Ba4Mn3O9 in P-6m2 by r2SCAN+U => density 5.87 g/cm³, energy above competing phases 58 meV/atom
TlNi2Se2 in I4/mmm by r2SCAN+rVV10 => magnetic moment 0.00 μB/atom
KTa(BO3)2 in R-3 by HSE06 hybrid DFT => computed band gap 5.16 eV
Ar2LaMoF6 in Fm-3m by r2SCAN+U => volume 17.4 Å³/atom
AgSnSbSe3 in P3m1 by HSE06 hybrid DFT => computed band gap 0.20 eV
Mg2AlSbN4 in Pc by r2SCAN+rVV10 => density 4.20 g/cm³, energy above competing phases -21 meV/atom, cohesive energy 4.54 eV/atom
SrHgSiSe4 in Ama2 by r2SCAN+rVV10 => magnetic moment 0.00 μB/atom
Gd2MgMnO6 in R-3 by r2SCAN+U+rVV10 => volume 10.9 Å³/atom
K4Au2Te in Cmmm by r2SCAN meta-GGA => volume 37.8 Å³/atom
BaCu2SiS4 in I222 by r2SCAN+rVV10 => formation energy -1.06 eV/atom
TaRuSi in Ima2 by DFT (PBE) => bulk modulus 241 GPa
B6Sb in Pm-3m by DFT (PBE) => volume 10.6 Å³/atom
NaFeH3 in Pm-3m by DFT (PBEsol) => largest atomic moment 1.52 μB, magnetisation 0.54 T, size of the spin polarisation at Fermi level 78 %, lead of parallel spins over the best other order 93 meV per magnetic atom
CsCoAlO4 in Pna2_1 by r2SCAN meta-GGA => computed least direct gap 1.44 eV
FrCsSn2I6 in Fm-3m by r2SCAN+rVV10 => formation energy -1.04 eV/atom
Cs2LiAlF6 in Fm-3m by HSE06 hybrid DFT => formation energy -3.23 eV/atom
LiAgAl2Te4 in I-4 by HSE06 hybrid DFT => computed band gap 2.78 eV
Na6MgSeS3 in P6_3mc by r2SCAN meta-GGA => magnetic moment 0.00 μB/atom
MgAuIn in P42/mmc by r2SCAN meta-GGA => magnetic moment 0.00 μB/atom
B2 MgHg by r2SCAN meta-GGA => magnetic moment 0.00 μB/atom
YPd2Sn in Fm-3m by the RPA on formation and cohesion (on PBEsol's orbitals) => cohesive energy by the RPA 4.50 eV per atom
Sr2ZnTeO6 in P21/c by r2SCAN meta-GGA => density 6.13 g/cm³, energy above competing phases 6 meV/atom, cohesive energy 4.67 eV/atom
AuVS2 in R3m by r2SCAN meta-GGA => volume 18.3 Å³/atom [experiment: AuVS2 (P63/mmc): volume 16.49 Å³/atom (diffraction)]
ThC7 in C2/m, nonmagnetic calculation by r2SCAN+rVV10 => formation energy -0.08 eV/atom